wittichenite (Cu3BiS3); GGA-PBE; cell length a: 6.888 Å; lattice constant b: 7.719 Å; c: 10.40 Å; volumetric mass density: 5.952 g cm⁻³; average nearest-neighbor distance: 2.314 Å; shortest S–neighbor distance in the first coordination shell: 2.255 Å; vs expt.: a = 6.706 Å (300 K, powder XRD, on the paper's own axes), density = 6.19 g/cm³ (wittichenite)
ordered Ba0.5Sr0.5Si2 in No. 10, ε_biax = +0.75% in the (010) plane; GGA-PBEsol; cell length a: 5.168 Å; lattice constant b: 3.991 Å; c: 6.997 Å; volumetric mass density: 3.880 g cm⁻³; average nearest-neighbor distance: 2.673 Å; shortest Ba–neighbor distance in the first coordination shell: 3.217 Å
hafnium molybdenum nitride HfMoN2 in No. 164, +0.75% [1-100] uniaxial strain; r²SCAN; cell length a: 2.972 Å; c: 5.746 Å; volumetric mass density: 11.47 g cm⁻³; average nearest-neighbor distance: 2.231 Å; shortest N–neighbor distance in the first coordination shell: 2.228 Å; longest N–X distance (X = first-shell neighbor): 2.244 Å
HfTiSe4 in Cmmm, +1.5% uniaxial strain along [100]; r²SCAN; cell length a: 8.966 Å; lattice constant b: 8.934 Å; c: 3.685 Å; volumetric mass density: 6.101 g cm⁻³; average nearest-neighbor distance: 2.559 Å; shortest Hf–neighbor distance in the first coordination shell: 2.592 Å
rhombohedral elemental antimony in No. 166; GGA-PBEsol; cell length a: 4.311 Å; c: 11.02 Å; volumetric mass density: 6.840 g cm⁻³; average nearest-neighbor distance: 2.922 Å; vs expt.: a = 4.307, c = 11.273 Å (trigonal), density = 6.7 g/cm³ (rhombohedral, 293 K)
Au3Pb intermetallic in No. 225; r²SCAN; cell length a: 6.888 Å; volumetric mass density: 16.22 g cm⁻³; average nearest-neighbor distance: 2.983 Å
LaMnSi2O7 in No. 67; PBE+U; cell length a: 8.101 Å; lattice constant b: 14.09 Å; c: 4.571 Å
MgTa2O6 in P42/mnm, at 8 GPa; GGA-PBEsol; cell length a: 4.659 Å; c: 9.095 Å; volumetric mass density: 8.111 g cm⁻³; average nearest-neighbor distance: 1.975 Å; shortest Ta–neighbor distance in the first coordination shell: 1.964 Å; longest Ta–X distance (X = first-shell neighbor): 1.983 Å; vs expt.: MgTa2O6 (trirutile, P42/mnm) at ambient pressure: a = 4.713, c = 9.187 Å
AgIn in R-3m, +3% biaxial strain in the (0001) plane; GGA-PBEsol; cell length a: 3.264 Å; c: 13.49 Å; volumetric mass density: 8.915 g cm⁻³; average nearest-neighbor distance: 2.934 Å; shortest In–neighbor distance in the first coordination shell: 2.934 Å; longest In–X distance (X = first-shell neighbor): 3.264 Å
silver copper oxide Ag2CuO3 in No. 15; GGA-PBEsol; cell length a: 11.51 Å; lattice constant b: 4.556 Å; c: 6.740 Å; volumetric mass density: 6.966 g cm⁻³; average nearest-neighbor distance: 1.974 Å; β (conventional cell): 118.0 deg
barium scandium cobalt oxide Ba2Sc2CoO6 in No. 69; PBE+U; cell length a: 5.619 Å; lattice constant b: 5.666 Å; c: 22.27 Å
Ti3VO8 in C2/m, -1.5% uniaxial strain along [010]; GGA-PBEsol; cell length a: 9.186 Å; lattice constant b: 5.735 Å; c: 4.591 Å; volumetric mass density: 4.429 g cm⁻³; average nearest-neighbor distance: 1.911 Å; shortest Ti–neighbor distance in the first coordination shell: 1.917 Å
bismuth iron aluminum oxide Bi2FeAlO6 in No. 146; r²SCAN (remark: not the ground state); cell length a: 5.483 Å; c: 13.64 Å; volumetric mass density: 8.373 g cm⁻³; average nearest-neighbor distance: 1.989 Å; shortest Al–neighbor distance in the first coordination shell: 1.878 Å; longest Al–X distance (X = first-shell neighbor): 1.978 Å
rhombohedral Al4C3 in R-3m, +1.6% biaxial strain in the (0001) plane; GGA-PBE; cell length a: 3.408 Å; c: 25.00 Å; volumetric mass density: 2.852 g cm⁻³; average nearest-neighbor distance: 1.986 Å; shortest C–neighbor distance in the first coordination shell: 1.927 Å; longest C–X distance (X = first-shell neighbor): 2.205 Å; vs expt.: unstrained Al4C3 (9R, R-3m): a = 3.33, c = 24.89 Å (X-ray diffraction); unstrained Al4C3 (hexagonal, R-3m): density = 2.95 g/cm³ (298 K)
niobium titanium molybdenum nitride NbTiMoN3 in No. 38, ε_biax = -0.8% in the (001) plane; r²SCAN; cell length a: 2.784 Å; lattice constant b: 2.886 Å; c: 15.04 Å; volumetric mass density: 7.660 g cm⁻³; average nearest-neighbor distance: 2.165 Å; shortest Nb–neighbor distance in the first coordination shell: 2.182 Å
copper(I) tetrathiophosphate (Cu3PS4) in No. 6, ε_biax = -0.8% in the (001) plane; r²SCAN; cell length a: 5.866 Å; lattice constant b: 3.913 Å; c: 6.026 Å; volumetric mass density: 4.201 g cm⁻³; average nearest-neighbor distance: 2.169 Å; shortest Cu–neighbor distance in the first coordination shell: 2.217 Å